Simulation summary

| compound | symmetry | experimental value | functional | remark | computed bandgap energy [eV] |
|---|---|---|---|---|---|
| KBaRhH6 | F-43m | - | evGW0 | - | 5.16 |
| AuBr3 | P21/c | - | HSE06 | - | 1.58 |
| SrSiN2 | P21/c | optical gap = 4.2 eV (roughly, at an unstated temperature) | HSE06 | - | 4.07 |
| AgCu2PSe4 | P-42m | - | HSE06 | - | 1.64 |
| Ce3Zr5O16 | C222 | - | HSE06 | - | 3.49 |
| SmTe3 | Cmcm | - | r²SCAN+D4 | 4f levels left out | 0.00 |
| Fe3Al13 | R3c | - | r²SCAN | - | 0.00 |
| Cu2HgSiSeS3 | Cm | - | DD-r²SCANH with spin-orbit coupling | - | 1.37 |
| Li2CeCl6 | P-31m | - | r²SCAN+rVV10 | - | 1.86 |
| In26IrN27 | F-43m | - | r²SCANh | - | 0.29 |
| Ag2HgSnTe3S | Cm | - | r²SCAN+rVV10 | - | 0.18 |
| Sr2Bi2S5 | P-3m1 | - | G0W0 with spin-orbit coupling | - | 1.33 |
| InAlSe3 | P61 | - | DD-RSH-CAM with spin-orbit coupling | - | 3.06 |
| Sc3Bi2Te | C2/m | - | r²SCAN+rVV10 | - | 0.00 |
| orthorhombic MgGeN2 | - | MgGeN2 (Pna21): band gap = 4.28 eV (film, optical transmittance) | G0W0 with spin-orbit coupling | - | 4.63 |
| double perovskite Ba2NiWO6 | - | band gap = 3.2 eV (powder, UV-visible diffuse reflectance) | HSE06 | - | 4.49 |
| HfCd7Sn8Sb8As8 | P1 | - | HSE06 | - | 0.00 |
| dolomite-type SrSn(BO3)2 | - | - | G0W0 with spin-orbit coupling | - | 6.93 |
| Zn3Al2Se6 | C2 | - | HSE06 | - | 2.88 |
| In4Te3 | Pnnm | band gap = 0.46 eV | HSE06 | - | 0.52 |
| PrPO4 | I41/amd | - | HSE06 | 4f levels left out | 7.21 |
| Tm3Cu3Bi4 | I-43d | - | r²SCAN | 4f levels left out | 0.57 |
| Zr3BSe3 | P21/m | - | r²SCAN | - | 0.00 |
| ordered Cd0.25Zn0.75Se | I-42m | Cd0.25Zn0.75Se (alloy, F-43m): band gap = 2.46 eV (film, 15 K, photoluminescence) | r²SCAN+rVV10 | - | 1.56 |
| Cu16HgZn7Ge8S32 | P-42m | - | r²SCANh | - | 1.47 |
| cubic PbTiO3 | - | - | B3LYP | - | 3.15 |
| CrSi31O64 | C2 | - | HSE06 | - | 4.19 |
| InCrCl6 | C2 | - | HSE06 | - | 4.24 |
| YB2C2 | P4/mbm | band gap = 0 eV (a metal, no gap) | r²SCAN+rVV10 | - | 0.00 |
| monoclinic HfO2 | P21/c | band gap = 5.8 eV (monoclinic) | r²SCAN0 | - | 6.87 |
| ZrSe2 | P-3m1 | band gap = 1.2 eV | vdW-DF-cx | - | 0.07 |
| Pd7Cd4Ga6 | Im-3m | - | HSE06 | - | 0.00 |